LDA gives IrRuCo2 (P4/mmm) a density of states within about 0.2 eV of the Fermi energy of 1.465 states/eV per atom, an average Fermi velocity of 3.606 10⁵ m/s, an electron spin polarization in an energy window around E_F of 5.29 % and a maximum site-projected spin moment of 0.630 μ_B.

LDA+SOC predicts that HfMo2C2Si (P3m1) (on the lattice of HfTa2C2Si) has a density of states within about 0.2 eV of the Fermi energy of 0.830 states/eV per atom.

LDA gives a 2D sheet of TaTe2 a density of states within about 0.2 eV of the Fermi energy of 0.687 states/eV per atom.

GGA-PBEsol predicts that TaNb2P3 (I4/mmm, No. 139) has a density of states within about 0.2 eV of the Fermi energy of 0.767 states/eV per atom.

r²SCAN predicts that ordered Mo0.5W0.5N (P-6m2, No. 187) (+2.4% biaxial strain parallel to (10-10)) has a density of states within about 0.2 eV of the Fermi energy of 0.552 states/eV per atom.

r²SCAN gives Cu2BiSb (P-6m2, No. 187) a density of states within about 0.2 eV of the Fermi energy of 0.406 states/eV per atom and an average Fermi velocity of 7.891 10⁵ m/s.

rSCAN gives RhNiCu (I4mm) (+1% biaxial strain in the (001) plane) a density of states within about 0.2 eV of the Fermi energy of 0.937 states/eV per atom, an average Fermi velocity of 3.547 10⁵ m/s, an electron spin polarization in an energy window around E_F of -58.11 % and a maximum site-projected spin moment of 0.822 μ_B.

LAK predicts that RuCo2Si6 (P-3m1, No. 164) has a density of states within about 0.2 eV of the Fermi energy of 0.336 states/eV per atom.

When Fe (Im-3m) is measured, the ordered moment is 2.18 μB (for Fe, spin moment, 3d plus 4s, neutron diffraction). r²SCAN gives ferrite (Fe) a density of states within about 0.2 eV of the Fermi energy of 0.683 states/eV per atom, an average Fermi velocity of 5.024 10⁵ m/s, an electron spin polarization in an energy window around E_F of -66.25 % and a maximum site-projected spin moment of 2.879 μ_B.

GGA-PBEsol gives EuNb2O6 (P4/mmm, No. 123) (remark: doubtful) a density of states within about 0.2 eV of the Fermi energy of 0.559 states/eV per atom and an electron spin polarization in an energy window around E_F of 79.40 %.

GGA-PBE gives HgMn2SSe2 (Imm2, No. 44) (cell parameters taken from HgZn2SSe2) (remark: doubtful) a density of states within about 0.2 eV of the Fermi energy of 0.163 states/eV per atom and an electron spin polarization in an energy window around E_F of -13.50 %.

LDA gives SrBaNb2O6 (P4/mmm) a density of states within about 0.2 eV of the Fermi energy of 0.241 states/eV per atom.

GGA-PBEsol predicts that C15b Laves phase MgCu4Sn (under 16 GPa) (remark: doubtful) has a density of states within about 0.2 eV of the Fermi energy of 0.135 states/eV per atom.

GGA-PBEsol predicts that Zr6FeTe2 (P-62m, No. 189) has a density of states within about 0.2 eV of the Fermi energy of 0.827 states/eV per atom.

GGA-PBE predicts that B2 ZnEr has a density of states within about 0.2 eV of the Fermi energy of 2.385 states/eV per atom, an average Fermi velocity of 1.302 10⁵ m/s, an electron spin polarization in an energy window around E_F of -72.57 % and a maximum site-projected spin moment of 2.458 μ_B.

SCAN predicts that ScAuSi (P-6m2, No. 187) (-0.5% biaxial strain parallel to (0001)) (remark: doubtful: the average over energy may be far from the value at the Fermi level itself, and can even change the other way) has a density of states within about 0.2 eV of the Fermi energy of 0.251 states/eV per atom.

LDA gives Mn6RuPtC2 (P4/mmm, No. 123) (cell parameters taken from Mn6RuPtN2) a density of states within about 0.2 eV of the Fermi energy of 1.458 states/eV per atom and a maximum site-projected spin moment of 0.000 μ_B.

GGA-PBEsol predicts that ordered Hf0.25Zr0.25Ti0.5Si (Pm, No. 6) (+2.4% biaxial strain parallel to (001)) has a density of states within about 0.2 eV of the Fermi energy of 0.293 states/eV per atom, a strain energy of 15.42 meV per atom and an average in-plane stress (σ_xx + σ_yy)/2 (tensile > 0) of 6.384 GPa.

GGA-PBE gives ZrN (F-43m, No. 216) a density of states within about 0.2 eV of the Fermi energy of 0.354 states/eV per atom and an average Fermi velocity of 6.603 10⁵ m/s.

r²SCAN gives Cu2ZrBi2 (P-3m1, No. 164) a density of states within about 0.2 eV of the Fermi energy of 0.372 states/eV per atom.

GGA-PBEsol predicts that MnFe5 (P2/m) (+0.5% biaxial strain in the (010) plane) has a density of states within about 0.2 eV of the Fermi energy of 1.040 states/eV per atom, an electron spin polarization in an energy window around E_F of 45.94 %, a maximum site-projected spin moment of 2.225 μ_B, a strain energy of 0.692 meV per atom and an average in-plane stress (σ_xx + σ_yy)/2 (tensile > 0) of 2.089 GPa.

optB88-vdW gives Ti4InAlO2 (P-6m2) (+1.6% biaxial strain in the (10-10) plane, other dimensions held) a density of states within about 0.2 eV of the Fermi energy of 0.703 states/eV per atom.

MS2 predicts that HfC (P63/mmc, No. 194) has a density of states within about 0.2 eV of the Fermi energy of 0.217 states/eV per atom.

LAK gives PdNiP (P-62m, No. 189) a density of states within about 0.2 eV of the Fermi energy of 0.587 states/eV per atom.

PBEsol+D3(BJ) predicts that LiAg3 (Pm-3m, No. 221) (remark: doubtful) has a density of states within about 0.2 eV of the Fermi energy of 0.323 states/eV per atom and an average Fermi velocity of 9.216 10⁵ m/s.

r²SCAN predicts that VHfCN (P4/mmm, No. 123) (remark: doubtful: the run may have ended in a false, metastable or unconverged electronic or spin state) has a density of states within about 0.2 eV of the Fermi energy of 0.634 states/eV per atom and a maximum site-projected spin moment of 0.000 μ_B.

Measurements on unstrained VAu4 (I4/m) find an ordered moment of 1 μB (for V, pulsed-field magnetization). LDA gives VAu4 (I4/m) (-2.4% biaxial strain in the (110) plane) a density of states within about 0.2 eV of the Fermi energy of 0.948 states/eV per atom, an electron spin polarization in an energy window around E_F of 75.73 %, a maximum site-projected spin moment of 1.695 μ_B, a strain energy of 10.70 meV per atom and an average in-plane stress (σ_xx + σ_yy)/2 (tensile > 0) of -4.444 GPa.

LDA gives HfTiN (Cmmm) (-1.5% uniaxial strain along [100]) a density of states within about 0.2 eV of the Fermi energy of 0.471 states/eV per atom.

GGA-PBEsol gives TaRu (P4/mmm, No. 123) a density of states within about 0.2 eV of the Fermi energy of 1.012 states/eV per atom and an average Fermi velocity of 4.799 10⁵ m/s.

MS2 gives LiPdGa2 (Fm-3m, No. 225) (under 5 GPa) a density of states within about 0.2 eV of the Fermi energy of 0.206 states/eV per atom and an average Fermi velocity of 11.21 10⁵ m/s.

GGA-PBE gives Co2NiIn (I4/mmm, No. 139) (+2.4% biaxial strain parallel to (001)) a density of states within about 0.2 eV of the Fermi energy of 1.320 states/eV per atom, an average Fermi velocity of 2.188 10⁵ m/s, an electron spin polarization in an energy window around E_F of -73.53 %, a maximum site-projected spin moment of 1.379 μ_B, a strain energy of 7.038 meV per atom and an average in-plane stress (σ_xx + σ_yy)/2 (tensile > 0) of 3.315 GPa.

LDA gives FeCoB2 (P21/m, No. 11) (+1% [100] uniaxial strain) a density of states within about 0.2 eV of the Fermi energy of 0.644 states/eV per atom, an electron spin polarization in an energy window around E_F of -68.62 % and a maximum site-projected spin moment of 1.195 μ_B.